DFT results

With GGA-PBE, we obtain for MnFePtNi$_{9}$ (space group P4mm) (-1% (110) biaxial strain) a magnetic moment of 1.00 μB/atom. With GGA-PBEsol, we obtain for MgZn$_{2}$S$_{3}$ (space group Cm) (ordered Cm structure) (remark: doubtful: it includes the strain energy of another functional's geometry) an energy relative to the Imm2 order of 4.357 meV/atom. Calculations on Eu2TeSe (space group R-3m) with SevenNet-0 (machine-learned potential) yield a lowest optical phonon at the zone centre (negative if imaginary) of 61.91 cm⁻¹. With r²SCAN+rVV10, we obtain for MgSiO3 (space group R3c) a volume of 8.3 Å³/atom. Experiment gives MgSiO3 (Pbca) a volume of 10.42 Å³/atom (diffraction). With GGA-PBE, we obtain for indium orthoarsenate (space group Cmmm) a bulk modulus of 162 GPa. Calculations on SnWO$_{5}$ (space group Pmn2$_{1}$) with GGA-PBE (remark: doubtful: it includes the strain energy of another functional's geometry) yield a formation energy of -1.78 eV/atom. Calculations on NbSi$_{7}$C$_{8}$ (space group Cm) with r2SCAN meta-GGA yield a density of 3.694 g/cm³, a mean distance to the nearest neighbour of 1.897 Å, a lattice constant a of 21.34 Å, a lattice constant b of 3.102 Å, a lattice constant c of 5.414 Å and a β of the conventional cell of 104.6 °. With GGA-PBE, we obtain for rock salt indium(II) telluride a volume of 30.7 Å³/atom. In the lab, it shows a volume of 29.22 Å³/atom (diffraction).